Simulation summary

rhombohedral ordered Ga₀.₂Sc₀.₆Al₀.₂N (R3m) | MACE-MPA-0 (machine-learned potential) | elastic constant C44 109.9 GPa | polycrystalline Poisson's ratio ν (Hill average) 0.258 | longitudinal acoustic velocity (polycrystalline average) 8.886 km/s | aggregate shear-wave velocity VS 5.078 km/s | θD from the mean sound velocity 766.8 K
rhombohedral ordered Mg₀.₅Zn₀.₅O (R3m), -2.4% biaxial strain in the (0001) plane | DFT-PBEsol | ε(0) 7.2
β-Si3N4 (P63/m), -0.8% biaxial strain in the (0001) plane | HSE06@PBE | calculated bandgap 5.64 eV [experimental value: unstrained Si3N4 (amorphous): band gap = 5.0 eV (stoichiometric)]
rhombohedral ScInO₃ (R3c), +2.4% biaxial strain in the (0001) plane, other dimensions held | DFT-PBEsol (remark: doubtful) | ΔE vs. the undeformed cell 18.06 meV atom⁻¹
triclinic CuV₂O₆ (P1̄), +0.75% biaxial strain in the (010) plane | DFT-PBEsol | volume 12.6 Å^3/atom
rhombohedral AgBiSe2 (R-3m), +3% uniaxial strain along [0001] | MACE-MPA-0 (machine-learned potential) | volume 25.6 Å^3/atom [experimental value: unstrained AgBiSe2 (R-3m): volume = 24.77 Å³/atom (diffraction)]
zircon-type ScPO₄ (I4₁/amd), -0.75% uniaxial strain along [110] | DFT-PBE (remark: doubtful) | harmonic mean of the directional hole effective masses 2.451 m_0
monoclinic ordered Hf₀.₅Ti₀.₅VSi₂ (Pm) | DFT (LDA) (remark: doubtful: it includes the strain energy of another functional's geometry) | E_form -0.59 eV atom⁻¹
orthorhombic Cs₂AuInBr₆ (Pmn2₁) | DFT-PBE | volume 38.6 Å^3/atom
trigonal Y₂InN₃ (P3̄m1) | DFT-r2SCAN (remark: doubtful) | harmonic mean of the directional hole effective masses 0.590 m_0
GaTe, 2D sheet, on the lattice of GaSe | DFT-r2SCAN | IP 4.61 eV
rhombohedral ordered Sc₀.₅In₀.₅N (R3̄m) | PET-MAD-S 1.6 (machine-learned potential) | relative energy E_rel (reference: P3m1 ordering) 0.676 meV atom⁻¹